{"compound": "Gd2Ru2O7", "space_group": "Fd-3m", "method": "r2SCAN", "remark": "the magnetic order is undecided", "magnetic moment [μB per atom]": 0.00}
{"compound": "rhombohedral Ba3Sb2O8", "space_group": "R-3m", "method": "HSE06", "calculated bandgap energy [eV]": 4.64}
{"compound": "tetragonal ordered InSb0.5P0.5", "space_group": "I-42d", "method": "r2SCAN+rVV10", "magnetic moment [μB per atom]": 0.00}
{"compound": "orthorhombic Ca3Sc3AlSi2", "space_group": "Fmmm", "method": "r2SCAN", "average formation energy E_f for a vacancy set [eV]": 1.22}
{"compound": "rhombohedral CsAsF6", "space_group": "R-3m", "method": "r2SCAN", "G-modulus [GPa]": 5, "Young's modulus [GPa]": 14}
{"compound": "Ni3N", "space_group": "P6322", "system": "(11-21) surface", "method": "RPBE", "adsorption energy of atomic hydrogen at the GGA-RPBE level [eV]": -0.68}
{"compound": "pyrochlore Lu2Ti2O7", "method": "r2SCAN", "G-modulus [GPa]": 112, "Young's modulus [GPa]": 284}
{"compound": "triclinic CdAl3PbAs5", "space_group": "P1", "system": "(22-1)-oriented surface", "method": "r2SCAN", "surface energy σ [J m-2]": 0.71}
{"compound": "olivine-type Ca2SnS4", "method": "G0W0 from r2SCAN", "minimum direct gap from r²SCAN-based G₀W₀ [eV]": 4.18, "offset of the smallest direct gap above the band gap in G0W0 starting from r2SCAN [eV]": 0.00}
{"compound": "orthorhombic Cr5Si", "space_group": "Cmmm", "method": "PBEsol", "crystal density [g/cc]": 7.15, "energy relative to competing phases [meV/atom]": 69, "total DOS at the Fermi energy [per eV per atom]": 0.41}
{"compound": "Y2Sn3N6", "space_group": "C2/m", "method": "r2SCAN", "calculated bandgap energy [eV]": 2.01}
{"compound": "orthorhombic Cd(OH)F", "space_group": "P212121", "system": "F-site vacancy", "method": "the study of a defect in DD-RSH-CAM (in r2SCAN's lattice)", "depth of the defect donor level below the conduction band edge (DD-RSH-CAM functional) [eV]": 0.90, "defect acceptor level above the VBM (DD-RSH-CAM) [eV]": 5.36, "DD-RSH-CAM energy separation between the deepest defect level and the nearer of the VBM and CBM [eV]": 0.90}
{"compound": "BiSbTe", "space_group": "Pnma", "method": "r2SCAN+rVV10", "bulk modulus K [GPa]": 28}
{"compound": "orthorhombic PdSn2", "space_group": "Cmce", "measured": "PdSn2 (I41/acd): volume = 21.37 Å³/atom (diffraction)", "method": "r2SCAN", "volume per atom [Å³ per atom]": 21.9}
{"compound": "orthorhombic Ba2BiAlS5", "space_group": "Pnma", "method": "r2SCAN+rVV10", "calculated bandgap energy [eV]": 2.82}
{"compound": "rhombohedral CdAlO2", "space_group": "R-3m", "method": "r2SCAN+U", "crystal density [g/cc]": 6.05, "energy relative to competing phases [meV/atom]": 208, "total DOS at the Fermi energy [per eV per atom]": 0.44}
{"compound": "rhombohedral TlBiS2", "space_group": "R-3m", "method": "r2SCAN+rVV10", "crystal density [g/cc]": 7.39, "energy relative to competing phases [meV/atom]": -21, "cohesive energy E_c [eV per atom]": 3.24}
{"compound": "LaGe2", "space_group": "P6/mmm", "system": "(10-11) surface", "method": "r2SCAN+rVV10", "surface energy σ [J m-2]": 0.71}
{"compound": "rhombohedral Ir2Nb9N8", "space_group": "R3m", "method": "LDA", "G-modulus [GPa]": 188, "Young's modulus [GPa]": 476}
{"compound": "tetragonal RhIrP", "space_group": "P4/nmm", "system": "(111)-oriented surface", "method": "r2SCAN", "surface energy σ [J m-2]": 2.08}
{"compound": "orthorhombic ScMn2Fe4In2Sn4", "space_group": "Cmmm", "system": "(001)-oriented surface", "method": "r2SCAN", "surface energy σ [J m-2]": 1.14}
{"compound": "trigonal Sc3Hf6Ti3AsTe23", "space_group": "P3", "method": "r2SCAN", "volume per atom [Å³ per atom]": 30.5}
{"compound": "orthorhombic Cu2Cd2Zn5GeS10", "space_group": "Pmm2", "method": "r2SCAN+rVV10", "bulk modulus K [GPa]": 76}
{"compound": "hexagonal BTe", "space_group": "P63/mmc", "system": "H interstitial", "method": "r2SCAN+rVV10, against HSE06's band edges", "position of the defect's donor level below E_CBM [eV]": 1.08, "acceptor energy level E_A measured from the top of the valence band [eV]": 0.57, "depth ΔE of the deepest defect level from the closer of E_c and E_v [eV]": 0.57, "formation energy of H_i⁺ at the VBM [eV]": 1.50}